Calculated properties

| crystal | space group | method | remark | calculated energy band gap [eV] | expt. |
|---|---|---|---|---|---|
| Hf2ON2 | P1, no. 1 | an optimally tuned hybrid with spin-orbit coupling | - | 3.1 | - |
| InAlSe3 | P61 | HSE06 | - | 2.6 | - |
| delafossite LaCuO2 | R-3m, no. 166 | DD-r2SCANH with spin-orbit coupling | - | 4.5 | - |
| Ba3Sb2O | Pbam | r2SCAN+rVV10 | - | 0.7 | - |
| half-Heusler LaPdBi | - | r2SCANh | - | 0.7 | band gap = 0.05 eV (polycrystal, Arrhenius slope of high-temperature resistivity) |
| ZnInON | Pca21, no. 29 | HSE06 | - | 1.4 | - |
| CuInGeS4 | I-4, no. 82 | DD-r2SCANH with spin-orbit coupling | - | 2.6 | - |
| La15InMo8O48 | Cm, no. 8 | HSE06 | - | 5.0 | - |
| Ag2Ga2Se3S | C2, no. 5 | r2SCAN+rVV10 | - | 1.2 | - |
| ordered Rb0.5K0.5Te | Pmc21, no. 26 | r2SCAN+rVV10 | - | 1.1 | - |
| ScOsSi | Pnma, no. 62 | r²SCAN | - | 0.0 | - |
| Bi2SeS2 | R-3m, no. 166 | HSE06+D3 | - | 1.2 | - |
| NaPrSe2 | R-3m, no. 166 | HSE06 | 4f levels left out | 2.5 | - |
| Li2HgSiO4 | Pmn21 | r²SCAN | - | 2.0 | - |
| K24Ag7FeF48 | P-1, no. 2 | r²SCAN | - | 0.9 | - |
| MgAsS3 | C2/m, no. 12 | HSE06 | - | 3.2 | - |
| Zr6Ti4Al3Sb3 | P-62m | r²SCAN | - | 0.0 | - |
| Mg2Ge3O8 | P4332, no. 212 | r²SCAN | - | 4.2 | - |
| kuramite Cu3SnS4 | - | HSE06+D3 | - | 0.0 | Cu3SnS4 (tetragonal, I-42m): optical gap = 1.47 eV (film, direct, p-type, 9.1e20 cm-3 holes, Tauc plot) |
| D0a TiCu3 | - | r²SCAN | - | 0.0 | - |
| Ag2HgSiSe3S | P1, no. 1 | HSE06 | - | 1.7 | - |
| MgO | Fm-3m | HSE06 | - | 6.6 | band gap = 7.8 eV (magnesia) |
| SrVTeO6 | P-31c, no. 163 | HSE06 | - | 3.0 | - |
| Cd2ZnTe3 | Cc, no. 9 | HSE06 | - | 1.7 | - |